DFT-PBEsol gives Br-site S (SBr) (site 2 of 2) in Ba4GeBr4 in #215 (12.5% S) a total spin magnetic moment of the cell of 1 μ_B and a largest on-site spin moment of 0.218 μ_B.
DFT-PBEsol predicts that a (11-20) slab of wurtzite aluminium arsenide (8.0 Å film) has a theoretical band gap E_g of 1.62 eV. In experiments on bulk AlAs (F-43m), the band gap is 2.16 eV (298 K).
DFT (LDA) predicts that Ni2STe in R3m has a density of states N(E) averaged over approximately E_F ± 0.2 eV of 0.604 states/eV per atom and an average v_F of 4.957 10⁵ m/s.
MACE-MPA-0 (machine-learned potential) gives PdNi2 in #164 a lowest zone-center optical phonon frequency (negative if imaginary) of 97.18 1/cm.
DFT (LDA) gives the (10-10) surface of KSnAs in P63mc (3.6 Å film) (remark: doubtful: it includes the strain energy of another functional's geometry) an E_surf of 0.53 J m⁻².
RPBE gives a (11-20) slab of WC-type molybdenum monophosphide (4.8 Å film) a work function φ of 4.60 eV.
AM05 gives CoCu in P4/mmm (remark: doubtful: it includes the strain energy of another functional's geometry) a mixing energy relative to Co and Cu in the Fm-3m structure of 184.2 meV per atom.
PET-OMat-S (machine-learned potential) predicts that a (100) slab of Ge3Si in #115 (5.9 Å film, hydrogen-capped) has a surface energy γ relative to the bulk crystal and gas-phase H2 of 0.199 J m⁻².
PW91 predicts that aluminium nitride in #216 has a theoretical band gap E_g of 3.37 eV. Experimentally, it has a band gap of 5.34 eV (zincblende).
SCAN predicts that NaLiTa2O6 in #146 (remark: doubtful: it includes the strain energy of another functional's geometry) has a ΔH_f of -2.93 eV per atom.
DFT-PBE predicts that neutral antisite Ag on the Zn sublattice (AgZn) in Li6AgZn in #166 (32-atom cell) has a density of states N(E) averaged over approximately E_F ± 0.4 eV of 0.400 states/eV per atom.
DFT (LDA) gives a (001) film of InGaBi2 (about 15 Å thick, with As for the outermost Bi) a work function φ of 5.13 eV.
DFT-PBE gives CsRbH2 in #123 (remark: doubtful: it includes the strain energy of another functional's geometry) a mixing energy relative to RbH and CsH in the Fm-3m structure of 10.66 meV per atom.
MACE-MPA-0 (machine-learned potential) predicts that Ga2ScAlO6 in #146 has a ΔH_f of -2.68 eV per atom.
rev-vdW-DF2 gives a 2D slab of PdTaNbSe6 in #8 (2 layers) a density of states N(E) averaged over approximately E_F ± 0.2 eV of 0.163 states/eV per atom.
DFT-PBEsol predicts that BaPd2NSb in #99 has a ρ of 7.848 g/cc, a mean nearest-neighbour (NN) spacing of 2.518 Å and an average distance from N to its 5 nearest neighbors of 2.464 Å.
HSE06@PBE predicts that a (11-20) slab of GaAl2Sb3 in #156 (4.4 Å film) has a VBM depth below vacuum of 5.35 eV.
DFT-PBE predicts that a neutral Ga-on-Al antisite (next to 12 Al) in GaAl7 in Cmmm (32-atom cell) has a density of states N(E) averaged over approximately E_F ± 0.4 eV of 0.383 states/eV per atom.
DFT (r2SCAN) gives Si-site B (BSi) (site 4 of 4) in SiSn in #1 (1 in 16) a density of states N(E) averaged over approximately E_F ± 0.4 eV of 0.108 states/eV per atom.
DFT-PBEsol gives As substituting for N in ScIn3N4 in P-43m (1 in 16) a lattice parameter a of 5.012 Å, a mean dopant–neighbour distance over the 4 closest atoms of 2.518 Å and a change in average atomic volume of 3.749 %.
LAK gives a neutral Sb vacancy in Mg3Sb2 in P-3m1 (under -1.5% of biaxial strain in the (0001) plane, 45-atom cell, Mg-rich) (remark: doubtful: it includes the strain energy of another functional's geometry) an energy of formation of 1.31 eV.
DFT-PBE gives WIrO4 in #14 a K_0 of 242 GPa.
DFT-PBE gives the (110) surface of Ti2SiGe in P2/m (4.5 Å film) a theoretical band gap E_g of 0.00 eV.
DFT-PBEsol gives Tl-site Zn (ZnTl) in BaMg2Tl in #225 (1 in 8) a substitutional energy of 0.62 eV.
DFT (LDA) predicts that a (100) slab of β-elemental tin (14.5 Å film) has a mean nearest-neighbour (NN) spacing of 2.963 Å, a distance between the top and bottom atomic planes of the slab of 11.60 Å and a shortest nearest-neighbor distance of 2.960 Å.
DFT-PBEsol predicts that a (10-10) slab of Pb6S5Se in #164 (10.9 Å film) has a theoretical band gap E_g of 0.71 eV.
r2SCAN+D3(BJ) gives SnSSe in #11 (remark: doubtful: it includes the strain energy of another functional's geometry) a ΔH_f of -0.52 eV per atom.
SevenNet-0 (machine-learned potential) gives tetragonal BaTiO3 in P4mm a cell volume per atom of 13.6 Å3/atom. Measurements on it find a volume of 12.81 Å³/atom (298 K, diffraction).
DFT-PBEsol gives the (100) surface of WMo in Cmmm (9.4 Å film) a work function φ of 4.15 eV.
DFT-PBEsol predicts that neutral interstitial N (N_i) in columbium in #139 (under +1.5% of biaxial strain in the (001) plane, 32-atom cell) has a largest displacement of a host atom of 0.380 Å.
PBE+D3 predicts that a neutral missing Rb atom (VRb) (14-fold site) in Rb2K3Ba3 in #51 (32-atom cell, from the pure elements) (remark: doubtful: it includes the strain energy of another functional's geometry) has an energy of formation of 0.31 eV.
DFT-PBEsol predicts that a (11-20) slab of delta-tungsten mononitride in #187 (5.7 Å film) has a mean nearest-neighbour (NN) spacing of 2.092 Å, a distance between the top and bottom atomic planes of the slab of 4.107 Å and a shortest nearest-neighbor distance of 2.072 Å.